formula & space group & case & functional & remark & result & experiment \\
\hline
cuprite Cu2O & - & (1 1 1) surface plane, slab thickness = 7.4 Å & rigid-ion Morse (force field) & - & γ_surf 0.73 J m-2 & - \\
In2AlP3 & No. 156 & (11-20) surface plane, slab thickness = 8.2 Å & DFT-HSE06 & - & ionization potential (IP) 5.87 eV & - \\
Cr3Si-type Mo3Al & - & Al_{Mo}^{0}, 32-atom supercell, Al-rich conditions & PET-OMat-S (machine-learned potential) & - & defect formation energy 0.33 eV & - \\
Au9HgSn2 & No. 5 & (1 0 0) surface plane, slab thickness = 13.2 Å & PET-MAD-S 1.6 (machine-learned potential) & - & γ_surf 0.55 J m-2 & - \\
Pt3Se2Te4 & No. 8 & Bi_{Te} (site 1 of 4), 12.5% Bi doping & DFT-PBE & - & a 12.70 Å; lattice parameter b 4.011 Å; cell parameter along the c axis 8.834 Å; average distance from the dopant site to its 3 nearest neighbors 2.796 Å; atomic volume change ΔΩ/Ω0 0.758 % & - \\
alpha-Bi2O3 & No. 14 & (1 0 0) surface plane, slab thickness = 10.8 Å & DFT-PBEsol & - & electron affinity (EA) 2.14 eV & - \\
W2MoN3 & No. 8 & vanadium atom occupying a molybdenum lattice site, substitution level 1/6 & DFT-r2SCAN & - & near-Fermi-level density of states (DOS, window half-width ≈ 0.4 eV) 0.509 states/eV per atom & - \\
GeSi2C2Sn & P3m1 & Al substituting for Si (site 2 of 4), 1 in 12 & DFT-PBEsol & - & substitutional energy 0.11 eV & - \\
CaHfPt2 & No. 38 & - & DFT (LDA) & - & a 4.444 Å; lattice parameter b 3.394 Å; cell parameter along the c axis 10.06 Å; volumetric mass density 13.32 g/cm3; avg. NN distance rNN 2.733 Å; min. internuclear distance 2.688 Å & - \\
HfPt2Se5Te & Cm & (010) surface, 5.6 Å film & DFT-PBEsol & - & avg. NN distance rNN 2.473 Å; separation of the film's two opposite outermost atomic planes 4.573 Å; min. internuclear distance 2.376 Å & - \\
TaMo3N4 & No. 164 & (10-10) surface plane, slab thickness = 4.9 Å & DFT-PBEsol & - & near-Fermi-level density of states (DOS, window half-width ≈ 0.2 eV) 0.463 states/eV per atom & - \\
MnFePtGa & F-43m & - & MACE-MPA-0 (machine-learned potential) & - & bulk modulus K 165 GPa & - \\
AgO4I & No. 121 & (1 0 0) surface plane, slab thickness = 7.8 Å & PBE+D3 & - & electron affinity (EA) 5.96 eV & - \\
Tl2Ga2STe3 & No. 63 & - & MACE-MPA-0 (machine-learned potential) & - & maximum phonon frequency at Γ (simulation cell) 298.0 cm^-1 & - \\
Ru & Fm-3m & (311) surface, 9.2 Å film & DFT-PBE & - & workfunction 4.43 eV & Ru (hexagonal close packed, P63/mmc): work function 4.71 eV \\
TlBiTe2 & R-3m & (10-10) surface, 7.9 Å film & DFT-r2SCAN & - & electron affinity (EA) 4.36 eV & - \\
AlBSb2 & No. 160 & V_{Al}^{0}, 28-atom supercell & DFT-PBEsol & - & near-Fermi-level density of states (DOS, window half-width ≈ 0.4 eV) 0.189 states/eV per atom & - \\
Hg3ZnTe4 & No. 215 & I_{Te}, substitution level 1/16 & SCAN & doubtful: it includes the strain energy of another functional's geometry & substitutional energy 0.27 eV & - \\
Be2SiGeAs4 & I-4 & Ga substituting for Si, 1 in 5 & DFT-PBE & - & substitutional energy 0.14 eV & - \\
TiW & No. 221 & - & DFT-PBE & - & near-Fermi-level density of states (DOS, window half-width ≈ 0.4 eV) 1.496 states/eV per atom & - \\
BaMg2Tl & No. 225 & (1 1 0) surface plane, slab thickness = 10.8 Å & PET-OMat-S (machine-learned potential) & - & γ_surf 0.25 J m-2 & - \\
Ni2Ge & No. 62 & (0 1 0) surface plane, slab thickness = 5.7 Å & SevenNet-l3i5 (machine-learned potential) & - & γ_surf 1.41 J m-2 & - \\
ZrNb3C4 & No. 166 & (11-20) surface plane, slab thickness = 8.0 Å & DFT-PBE & - & γ_surf 3.04 J m-2 & - \\
Ta2Si3C5 & I-4m2 & - & MACE-MPA-0 (machine-learned potential) & - & elastic constant C44 23.99 GPa & - \\
CoNi3Ge2Si2 & No. 6 & - & DFT-PBE & - & near-Fermi-level density of states (DOS, window half-width ≈ 0.4 eV) 0.344 states/eV per atom & - \\
Ni3Sn4 & C2/m & (001) surface, 5.0 Å film & DFT-PBE & doubtful: it includes the strain energy of another functional's geometry & γ_surf 0.98 J m-2 & - \\
CdCl2 & No. 166 & - & GLLB-SC & - & computed minimum direct band gap 6.157 eV & band gap 6.4 eV (single crystal, near-normal-incidence reflectance) \\
TaNbN2 & - & slab cut parallel to the (10-10) plane, thickness: approx. 10 Å & DFT-PBE & - & computed energy band gap 0.00 eV & - \\
Pb6SiO8 & P63mc & - & DFT-PBEsol & - & a 7.470 Å; cell parameter along the c axis 12.20 Å & - \\
Pa & No. 225 & Hf_{Pa}, substitution level 1/27 & DFT-r2SCAN & - & a 4.644 Å; average distance from the dopant site to its 12 nearest neighbors 3.264 Å; atomic volume change ΔΩ/Ω0 -0.444 % & - \\
BiSb3O4Br4 & - & sheet & HSE03 & doubtful & ionization potential (IP) 7.12 eV & - \\
InGaAl2O6 & No. 146 & Mg_{Al} (site 2 of 2), substitution level 1/8 & MACE-MPA-0+D3(BJ) (machine-learned potential) & - & substitutional energy 2.01 eV & - \\